Simulation summary

We ran r²SCAN on DyIrGe₂ (dysprosium iridium germanide) (Immm, No. 71) and found that its elastic constant (C44) is 71.6 GPa, its elastic constant (C55) is 38.9 GPa and its elastic constant (C66) is 62.5 GPa.

We ran r²SCAN on LaMn₄Sn₆ intermetallic (I4̄2m, No. 121) and found that its mean Bader charge (La) is 1.43 e, its mean Bader charge (Mn) is 0.21 e and its mean Bader charge (Sn) is -0.38 e.

When Sr₂NiPdIn₄ intermetallic (Amm2, No. 38) is calculated with r²SCAN, the absorption of a small sphere in water (400 to 700 nm) is 18 μm²/μm³ and the absorption of a small sphere in water (700 to 1350 nm) is 6.6 μm²/μm³.

When SrLa₄N₅ (strontium lanthanum nitride) (Immm, No. 71) is calculated with r²SCAN, the resistivity times mean free path along worst axis is 62.0 ×10⁻¹⁶ Ω m² and the spin polarisation of current is -92 %.

We ran r2SCAN+rVV10 on Y₃As₂ (yttrium arsenide) (Pnma, No. 62) and found that its volume is 24.9 Å³ per atom.

We ran r2SCAN+rVV10 on Al(SH)Se (Cm, No. 8) and found that its hole mass (along b) is 0.45 m_e, its hole mass (along a) is 2.6 m_e and its hole mass (normal to the ab plane) is 28 m_e.

We ran r²SCAN on SrPuO5 (C2/c) and found that its hole mass (along c) is 0.85 m_e, its hole mass (along b) is 2.2 m_e and its hole mass (normal to the bc plane) is 11 m_e.

When Sr₂LaIn₂Sb₄ (strontium lanthanum indium antimonide) (C2/m, No. 12) is calculated with r2SCAN+rVV10, the nearest neighbours (In–Sb) is 2.87 Å, the nearest neighbours (La–Sb) is 3.29 Å and the nearest neighbours (Sr–Sb) is 3.42 Å.

When Li₃RhH₄ (lithium rhodium hydride) (Cmcm, No. 63) is calculated with HSE, the calculated least direct gap is 1.15 eV and the calculated band gap with spin-orbit coupling is 1.00 eV.

When Na₃Cu(AsO₄)(CO₃) (P2₁/m, No. 11) is calculated with r2SCAN+U, the volume is 12.0 Å³ per atom.

When columbite-type tin dioxide is calculated with r²SCAN, the gap slope with pressure is 57.7 meV/GPa, the calculated gap slope with log volume is -11.5 eV, the calculated least direct gap slope with log volume is -10.8 eV and the hydrostatic bulk modulus is 200 GPa. When SnO2 (Pbcn) is measured, the bulk modulus is 199 GPa (powder, X-ray diffraction in a diamond anvil cell).

We ran r²SCAN on CaTiS₃ (calcium titanium sulfide) (P1, No. 1) and found that its bulk modulus is 36 GPa.

When SrYGa (Pnma) is calculated with HSE, the calculated least direct gap is 0.30 eV, the calculated band gap with spin-orbit coupling is 0.29 eV and the calculated least direct gap with spin-orbit coupling is 0.30 eV.

We ran r²SCAN on Ba₂Mg₃Zn₄ intermetallic (Cmce, No. 64) and found that its interband ε2 (3 eV) is 8.7 and its interband ε2 (5 eV) is 2.6.

We ran r²SCAN on Mg8In2Sb (C2/m) and found that its field gradient Vzz (In) is 5.47 ×10²¹ V/m², its field gradient's asymmetry (In) is 0.55, its quadrupole coupling size (In) is 102 MHz, its highest NQR line (In) is 16.6 MHz, its field gradient Vzz (Sb) is 3.81 ×10²¹ V/m² and its field gradient's asymmetry (Sb) is 0.36.

When U₂Re₃Si₅ (uranium rhenium silicide) (P4/mnc, No. 128) is calculated with r²SCAN, the sizes of spin moments (with spin-orbit coupling, U) is 1.81 μB.